First-principles data

| compound | space group | system | experimental value | method | remark | result |
|---|---|---|---|---|---|---|
| KTaF6 | Fm-3m, no. 225 | - | - | MS2 | - | enthalpy of formation -3.13 eV per atom |
| InGa3BBi5 | R3m, no. 160 | - | - | DFT (LDA) | - | V/N 29.6 Å^3/atom |
| K4ZnSb2 | R-3m, no. 166 | - | - | DFT-PBEsol | without LO-TO splitting | highest-frequency Γ mode without LO–TO splitting 282 cm⁻¹ |
| Rh5Pd | P4/mmm, no. 123 | - | - | DFT-r2SCAN | - | DOS near E_F (about ±0.2 eV) 1.410 states/eV per atom; isotropically averaged Drude plasma energy 7.818 eV; Drude ħω_p (ab-plane component) 8.091 eV; Drude plasma energy ħω_p along the c axis 7.240 eV; direction-averaged ρλ 4.161 10⁻¹⁶ Ω m²; in-plane ρλ product 3.832 10⁻¹⁶ Ω m² |
| SrSnO3 | R-3c, no. 167 | - | SrSnO3 (Pnma): volume = 13.07 Å³/atom (diffraction) | DFT-HSE06 | - | V/N 13.3 Å^3/atom |
| WNiPd3 | Cm, no. 8 | - | - | DFT-r2SCAN | - | V/N 14.0 Å^3/atom |
| Sn2HfSiO8 | C2/m | - | - | DFT-HSE06 | - | calculated bandgap energy 4.27 eV |
| MnP-type NiGe | - | uniaxial strain ε = +1.5% along [010] | - | DFT-r2SCAN | - | longest center-to-vertex distance in the Ni coordination polyhedron 2.847 Å; average transverse strain -0.581 % |
| VSe2 | R-3m, no. 166 | using the TaSe2 cell parameters | - | HSE06+D3(BJ) | - | net spin moment 0.35 Bohr magnetons per atom |
| Hg4S3Te | R3m, no. 160 | - | - | PET-OMAD-S (machine-learned potential) | without LO-TO splitting | highest-frequency Γ mode without LO–TO splitting 280 cm⁻¹ |
| CuHg2AlSe4 | I-4, no. 82 | - | - | DFT-HSE06 | - | calculated lowest direct bandgap 0.868 eV; orientationally averaged effective hole mass (harmonic average) 0.230 m₀ |
| EuRhGa | P4/nmm, no. 129 | - | - | PBEsol+SOC | - | DOS near E_F (about ±0.2 eV) 1.654 states/eV per atom; maximum local spin moment 6.505 μB; maximum magnitude of the site-projected orbital moment 0.429 μB |
| Zn3Al | Pm-3m | - | - | WC | - | DOS near E_F (about ±0.4 eV) 0.304 states/eV per atom |
| GaAl3N3As | P3m1, no. 156 | biaxial ε_∥ = -0.8%, (0001) plane | - | DFT-r2SCAN | - | lowest optical-branch frequency at the BZ center (negative for an imaginary mode) 73.55 cm⁻¹ |
| MgCd3SeTe3 | Pmm2, no. 25 | - | - | DFT-r2SCAN | - | enthalpy of formation -0.75 eV per atom |
| BaAlGaB2O7 | R3 | -1.2% uniaxial strain along [11-20] | - | DFT-r2SCAN | - | lattice parameter c 25.10 Å; mass density 3.363 g/cm³; average nearest-neighbor distance 1.562 Å; minimum distance from Ga to its nearest neighbors 1.746 Å; longest center-to-vertex distance in the Ga coordination polyhedron 1.865 Å; average transverse strain 0.235 % |
| Sr3Sc4O9 | R-3, no. 148 | - | - | MACE-MPA-0 (machine-learned potential) | - | lowest optical-branch frequency at the BZ center (negative for an imaginary mode) -133.6 cm⁻¹ |
| HfTa2Zr3N6 | P-6m2 | - | - | optB86b-vdW | - | V/N 11.4 Å^3/atom |
| Cr2InB2 | Cmmm, no. 65 | - | - | SevenNet-l3i5 (machine-learned potential) | without LO-TO splitting | highest-frequency Γ mode without LO–TO splitting 964 cm⁻¹ |
| ZnGe2O5 | C2/c, no. 15 | - | - | SevenNet-0 (machine-learned potential) | - | lowest optical-branch frequency at the BZ center (negative for an imaginary mode) 56.05 cm⁻¹ |
| Hf2GaSi3 | R-3m | - | - | DFT-PBEsol | - | lowest optical-branch frequency at the BZ center (negative for an imaginary mode) 83.87 cm⁻¹; phonon-induced electrical resistivity parallel to the basal plane at 300 K 42.89 μΩ·cm; 300 K lattice-scattering resistivity along c 51.23 μΩ·cm; total EPC strength λ 1.096; electron mean free path (EMFP) at 300 K 2.595 nm |
| trirutile-type NiTa2O6 | - | - | - | DFT-HSE06 | - | calculated bandgap energy 4.30 eV |
| NaZnAsO4 | I-4 | +2% uniaxial strain along [100], other dimensions held | - | DFT (LDA) | - | calculated bandgap energy 2.90 eV |
| Zr8Pd | I4/mmm | on the lattice of Ta8Pd | - | DFT-r2SCAN | without LO-TO splitting | highest-frequency Γ mode without LO–TO splitting 240 cm⁻¹ |